DFT results

[PBE] baddeleyite-type HfO2, -1% biaxial strain parallel to (001): average volume per atom = 11.5 A^3/atom [experiment: unstrained HfO2 (P21/c): volume = 11.53 Å³/atom (diffraction)]
[PBEsol] anatase (TiO2), (110) in-plane biaxial strain of -3%, no out-of-plane cell relaxation (remark: doubtful): directional harmonic mean hole mass ⟨1/mh*⟩⁻¹ = 1.354 m_0, energy relative to the unstrained structure = 28.18 meV atom⁻¹ [experiment: unstrained TiO2 (anatase, I41/amd): hole mass = 0.8 m_e (298 K)]
[PBEsol+D3] AgCuF4 (P21/c), +1.2% shear strain between [001] and [010] (remark: doubtful: it relaxed to a cell whose proportions differ from the given one's by over 8%): energy relative to the unstrained structure = 0.295 meV atom⁻¹, shearing stress = 0.638 GPa
[revPBE] HfZrN2 (P4/mmm): B0 = 242 GPa
[PBE] rhombohedral Ga1 In1 S3 (R-3, #148), +1.5% uniaxial strain parallel to [0001]: mean lateral strain ε_lat = -0.343 %
[GFN1-xTB (tight binding)] hexagonal BN, initial structure: P63/mmc: average volume per atom = 9.2 A^3/atom [experiment: volume = 9.04 Å³/atom (diffraction)]
[PBEsol] MgZn5O6 (R3), +1.5% biaxial strain in the (10-10) plane: directional harmonic mean hole mass ⟨1/mh*⟩⁻¹ = 0.551 m_0, energy relative to the unstrained structure = 2.939 meV atom⁻¹, mean in-plane stress σ∥ (positive = tensile) = 2.841 GPa
[PBE] cubic ordered Ba0.5Sr0.5NbO3 (Fm-3m, #225), -0.75% biaxial strain parallel to (001): density ρ = 6.224 g/cm^3, mean nearest-neighbour distance = 2.202 angstrom, shortest Nb–neighbor distance in the first coordination shell = 2.029 angstrom, maximum distance from Nb to its first-shell neighbors = 2.053 angstrom, strain along the (001) plane normal = 0.413 %
[rev-vdW-DF2] GeReS2Se2 (P3m1), on the lattice of PdReS2Se2: mean nearest-neighbour distance = 2.464 angstrom, Ge-site bond length averaged over the 6 nearest neighbours = 2.492 angstrom
[optB88-vdW] trigonal Br1 Cu1 F1 Li1 (P3m1, #156) (remark: doubtful: it relaxed to a cell whose proportions differ from the given one's by over 8%): computed energy band gap = 0.00 eV
[PBE0@PBE] Ga1 Te1, 2D sheet, -0.5% in-plane biaxial strain: computed energy band gap = 2.75 eV
[MEAM (force field)] fcc Ir (Fm-3m, #225), at p = 12 GPa: average volume per atom = 13.7 A^3/atom [experiment: Ir (Fm-3m) at ambient pressure: volume = 14.15 Å³/atom (diffraction)]
[r2SCAN+rVV10] trigonal C3 Ge1 Si3 Sn1 (P3m1, #156), at p = 3 GPa: average volume per atom = 13.6 A^3/atom
[PBEsol] tetragonal Ba1 Cu1 O4 Zr1 (I4mm, #107), at p = 2 GPa (remark: doubtful): DOS near EF (about ±0.2 eV) = 0.101 states/eV per atom
[vdW-DF-cx] trigonal Hf1 S2 Se2 W1 (P3m1, #156), at p = 0.5 GPa: DOS near EF (about ±0.4 eV) = 0.184 states/eV per atom
[PBEsol] tetragonal Nb1 P1 (I41md, #109): B0 = 203 GPa [experiment: bulk modulus = 207 GPa (synchrotron XRD in a diamond anvil cell)]